r2SCAN meta-GGA predicts that Pt5InPb (P4/mmm) has a V/N of 18 Å^3/atom.
PBE+D3(BJ) predicts that WMo3S8 (Pmm2) (sheared by +1.8% between the [100] and [010] axes) has a strain energy E_s of 0.361 meV/atom and a shear stress of 0.370 GPa.
HSEsol predicts that NbTiO4 (I-4m2) has a calculated VBM–CBM gap of 0.0 eV.
PBE+D3(BJ) gives In3GaTeSe3 (P3m1) a V/N of 29 Å^3/atom.
DFT (PBE) predicts that TiTaW2N4 (P3m1) (under 4.5 GPa pressure) has a lattice parameter a of 3.050 Å, a c of 12.01 Å, a mass per unit volume of 11.19 g/cm^3, an average distance from each atom to its closest neighbor of 1.952 Å, a min. Ta–1NN distance of 1.985 Å and a longest Ta bond length in the first coordination shell of 2.101 Å.
MACE-MPA-0 (machine-learned potential) gives Zr2VN3 (C2/m) a formation energy per atom of -1.5 eV atom⁻¹.
PET-MAD-S 1.6 (machine-learned potential) gives CuBiNF (P3m1) a formation energy per atom of -0.2 eV atom⁻¹.
HSE06 hybrid DFT predicts that SiGe (P3m1) has a calculated VBM–CBM gap of 0.8 eV. In experiments on Si0.5Ge0.5 (alloy, amorphous), the optical gap is 1.45 eV (film, hydrogenated a-Si,Ge:H, about 50 at.% Ge, glow discharge, Tauc plot).
r2SCAN meta-GGA gives In2Cd3SnO8 (Cm) an effective mass of electrons of 0.16 m₀.
DFT (PBEsol) gives 2H-SiC (P63mc) (biaxial ε_∥ = -2%, (0001) plane) (remark: without LO-TO splitting) a top zone-centre optical mode of 845 1/cm. In experiments on unstrained SiC (3-layer polytype, F-43m), the highest zone-centre phonon is 795 cm⁻¹ (Raman).
DFT (PBEsol) gives α-PbO2-type SnO2 (Pbcn) (biaxial ε_∥ = +2%, (010) plane) (remark: without LO-TO splitting) a top zone-centre optical mode of 694 1/cm. In the lab, unstrained SnO2 (rutile, P42/mnm) shows a highest zone-centre phonon of 777 cm⁻¹ (single crystal, B2g mode).
DFT (PBEsol) predicts that Rb2CuBiCl6 (P-3m1) has a calculated smallest direct gap of 1.938 eV.
PET-MAD-S 1.6 (machine-learned potential) gives cubic perovskite CsCaF3 (Pm-3m) a V/N of 18 Å^3/atom.
revTPSS predicts that TiVO4 (Pmn21) (remark: doubtful: it includes the strain energy of another functional's geometry) has a relative energy vs. the Cm polymorph of 20.00 meV/atom.
LAK predicts that InGa2P2Bi (P3m1) has a D(E) averaged from about 0.2 eV below to about 0.2 eV above E_F of 0.045 states/eV per atom.
DFT (PBEsol) predicts that Rb2MnTe2 (Ibam) (biaxial ε_∥ = -2.25%, (001) plane) has a lattice parameter a of 7.380 Å, a b of 14.20 Å, a c of 7.075 Å, a mass per unit volume of 4.309 g/cm^3, an average distance from each atom to its closest neighbor of 3.054 Å and a min. Te–1NN distance of 2.711 Å. Measurements on Rb2MnTe2 (Ibam) find a = 7.667, b = 14.571, c = 6.996 Å (diffraction, on the paper's own axes).
DFT (PBE) gives Nb2SiC (P4/mmm) (biaxial ε_∥ = +1%, (001) plane) a D(E) averaged from about 0.2 eV below to about 0.2 eV above E_F of 0.540 states/eV per atom, a mean Fermi velocity ⟨v_F⟩ of 5.555 10⁵ m/s, a strain energy E_s of 4.095 meV/atom and a mean in-plane stress σ_∥ (positive = tensile) of 4.617 GPa.
PBE+D3(BJ) gives AuO2 (Cmcm) (under uniaxial strain of +1.6% in the [100] direction, other dimensions fixed) a calculated VBM–CBM gap of 0.0 eV.
r2SCAN+D3(BJ) gives SrTiO3 (P63/mmc) ((0001) in-plane biaxial strain of +3.6%, no out-of-plane cell relaxation) a calculated smallest direct gap of 2.091 eV. Experimentally, unstrained SrTiO3 (cubic perovskite, Pm-3m) has a smallest direct gap of 3.75 eV (Γ-Γ).
DFT (PBE) gives Sr2MoWO8 (I-4) a formation energy per atom of -2.6 eV atom⁻¹.
DFT (PBE) gives Pb2TiSnO6 (P4/mmm) a V/N of 13 Å^3/atom.
r2SCAN meta-GGA predicts that In5AlN6 (P31m) has an aggregate shear-wave velocity V_S of 3.181 km/s and a Debye temperature derived from elastic moduli of 433.6 K.
r2SCAN meta-GGA gives Al2PAs (P3m1) (biaxial ε_∥ = -4.5%, (11-20) plane) a V/N of 21 Å^3/atom.
optB88-vdW gives BaTeF6 (Fdd2) (+2% uniaxial strain along [010]) (remark: doubtful) a reciprocal of the direction-averaged inverse hole effective mass of 6.948 m₀.